Simulation summary

rock-salt VN in Fm-3m by optB88-vdW → cell volume per atom 8.7 Å³/atom [measured: volume = 8.82 Å³/atom (293 K, diffraction)]